Formula  Symmetry  System  Functional  Result  measured
ScRhAu2  P4/mmm, No. 123  -1.5% [110] uniaxial strain  r²SCAN  a-axis lattice constant 3.943 Å; cell parameter along the c axis 4.240 Å; mass density 13.65 g/cm3; average nearest-neighbor distance 2.756 Å; minimum distance from Au to its nearest neighbors 2.756 Å; longest Au bond length in the first coordination shell 2.895 Å  -
CoAl2  Fm-3m, No. 225  -  r²SCAN  a-axis lattice constant 5.614 Å; mass density 4.239 g/cm3; average nearest-neighbor distance 2.431 Å; mean interatomic distance between cobalt and its 8 nearest neighbouring atoms 2.431 Å  -
PdTe2 (palladium ditelluride)  Pa-3, No. 205  -  r²SCAN  a-axis lattice constant 6.667 Å; mass density 8.107 g/cm3; average nearest-neighbor distance 2.759 Å  PdTe2 (Cd(OH)2 (C6) type, P-3m1): density = 8.3 g/cm³ (single crystal, X-ray density)
SrBi2O4  C2/m, No. 12  (100) in-plane biaxial strain of -1.5%  r²SCAN+D3(BJ)  a-axis lattice constant 19.44 Å; b-axis length 4.264 Å; cell parameter along the c axis 5.940 Å; mass density 7.698 g/cm3; average nearest-neighbor distance 2.130 Å; minimum distance from Bi to its nearest neighbors 2.011 Å  SrBi2O4 (C2/m): a = 19.301, b = 4.356, c = 6.105 Å (X-ray powder diffraction, on the paper's own axes); unstrained SrBi2O4 (C2/m): density = 7.392 g/cm³ (from XRD lattice parameters)
TiAg3  P6_3/mmc, No. 194  -  r²SCAN  a-axis lattice constant 5.840 Å; cell parameter along the c axis 4.680 Å; mass density 8.924 g/cm3; average nearest-neighbor distance 2.883 Å; mean interatomic distance between silver and its 12 nearest neighbouring atoms 2.902 Å  -
InScCu2O2Te2  P4mm, No. 99  at p = 10 GPa  r²SCAN  a-axis lattice constant 3.743 Å; cell parameter along the c axis 9.054 Å; mass density 7.515 g/cm3; average nearest-neighbor distance 2.332 Å; minimum distance from Te to its nearest neighbors 2.555 Å; longest Te bond length in the first coordination shell 2.597 Å  -
GeSbSe3  R-3, No. 148  +1% [1-100] uniaxial strain  r²SCAN+D3(BJ)  a-axis lattice constant 6.815 Å; cell parameter along the c axis 20.20 Å; mass density 5.326 g/cm3; average nearest-neighbor distance 2.479 Å; minimum distance from Ge to its nearest neighbors 2.373 Å; longest Ge bond length in the first coordination shell 2.375 Å  -
ordered W0.5Mo0.5S1.75Se0.25  P3m1, No. 156  (0001) in-plane biaxial strain of +0.75%  r²SCAN+D3(BJ)  a-axis lattice constant 3.207 Å; cell parameter along the c axis 24.86 Å; mass density 6.471 g/cm3; average nearest-neighbor distance 2.419 Å; minimum distance from Mo to its nearest neighbors 2.401 Å; longest Mo bond length in the first coordination shell 2.513 Å  -